1T-niobium(IV) telluride / rev-vdW-DF2 / volume: 26.5 Å³/atom; vs measured: NbTe2 (C2/m): volume = 26.20 Å³/atom (diffraction)